Simulation summary

The (010) surface plane of PdNiSi2 [P2_1/m] (6.7 Å slab) was studied in MACE-MPA-0 (machine-learned potential), where its E_surf equals 1.56 J/m2.
AuCuInSn [P3m1] was studied in revPBE+D3(BJ), where its density of electronic states g(E) within roughly 0.4 eV on either side of the Fermi level equals 0.337 states/eV per atom.
Within DFT (PBEsol), a substitutional In impurity at the Si site in ordered Si0.125Ge0.875 [P3m1] (substitution level 1/4) is found to have a substitution energy of 0.57 eV.
A substitutional Au impurity at the Cd site in defect chalcopyrite cadmium gallium selenide [I-4] (substitution level 1/5) was studied in TPSS (remark: doubtful: the moment doesn't fit the electron count, so bands are partly filled on this k-mesh), where its total magnetic moment per cell equals 0.552 μ_B and its maximum atom-resolved spin moment equals 0.115 μ_B.
Within RPBE, the (110) surface plane of PbSnTe2 [P4/mmm] (13.0 Å slab) (remark: doubtful: it includes the strain energy of another functional's geometry) is found to have an E_surf of -0.04 J/m2.
Within DFT (LDA), the (100) surface plane of LuNi2B2C (lutetium nickel borocarbide) [I4/mmm] (6.8 Å slab) is found to have a mean nearest-neighbour distance of 1.799 Å, a distance between the top and bottom atomic planes of the slab of 5.318 Å and a minimum interatomic distance of 1.448 Å.
A nanosheet of ordered GaTe0.5Se0.5 [P-3m1] (thickness of 3 layers) was studied in PBE0@PBE, where its computed lowest direct band-gap energy E_dir equals 2.060 eV. In experiments on GaTe0.5Se0.5 (alloy, monoclinic, C2/m), the band gap is 1.8 eV (nanostructure, photoluminescence).
Within DFT (LDA), neutral Pb on the Se site in a sheet of SnPbSSe (36-atom host supercell) is found to have a vertical distance between the top and bottom atoms of 3.767 Å, an average outward displacement of the defect's nearest neighbors of -0.084 Å and a greatest distance moved by any host atom of 0.379 Å.
NbVP2 [Imm2] was studied in DFT (PBE), where its average Fermi velocity equals 2.460 10⁵ m/s.
Within DFT (PBE), the (110) surface plane of B2 ScRu [Pm-3m] (13.6 Å slab) is found to have a WF of 4.12 eV.
Cs3La2LuS6 [C2/m] was studied in DFT (r2SCAN), where its V/N equals 31.2 Å³/atom.
Within hybrid DFT (HSE06), ZrSiS [P4/nmm] is found to have a computed energy of the lowest unoccupied state relative to the highest occupied state of 0.000 eV.
Within DFT (PBEsol), Ti2ZnSi [Pmmm] is found to have a θD from the mean sound velocity of 462.0 K.
Within r²SCAN+rVV10, BN (boron nitride) [P-6m2] (remark: doubtful) is found to have a mh* (harmonic average over directions) of 0.945 mₑ.
Within DFT (PBE), the (010) surface of HfZrWN3 [Imm2] (8.9 Å film) is found to have a computed E_gap of 0.00 eV.
Within SevenNet-l3i5 (machine-learned potential), Cd3TeSSe [Cm] is found to have a speed of sound (shear waves, polycrystal) of 1.582 km s⁻¹ and a θD from the mean sound velocity of 169.6 K.
Within DFT (PBE), B substituting for C in Si2CGe [P3m1] (1 in 9) is found to have a substitution energy of -1.51 eV.
A substitutional Hf impurity at the Sr site in SrAg2 [Imma] (substitution level 1/8) was studied in DFT (r2SCAN), where its substitution energy equals 2.59 eV.
tetragonal TlInTe2 [I4/mcm] was studied in PET-MAD-S 1.6 (machine-learned potential), where its V/N equals 34.1 Å³/atom. When TlInTe2 (I4/mcm) is measured, the volume is 32.38 Å³/atom (diffraction).
Within PBE+D3(BJ), a nanosheet of WSSe [P-3m1] (1-layer slab) is found to have a mh* (harmonic average over directions) of 0.469 mₑ.
LaScAlGaO6 [R3] was studied in DFT (PBE) (remark: doubtful), where its electron effective mass m* equals 2.87 mₑ.
Within r²SCAN+SOC, ordered Hf0.125Ti0.875Si [Pm] is found to have a density of electronic states g(E) within roughly 0.4 eV on either side of the Fermi level of 0.362 states/eV per atom.
Within SevenNet-l3i5 (machine-learned potential), the (110) surface of Ru2CoSn [Fm-3m] (4.4 Å film) is found to have an E_surf of 1.46 J/m2.
CsAlO2 [Fd-3m] was studied in hybrid DFT (HSE06), where its computed maximum gap around the Fermi energy equals 6.163 eV and its computed energy of the lowest unoccupied state relative to the highest occupied state equals 6.163 eV.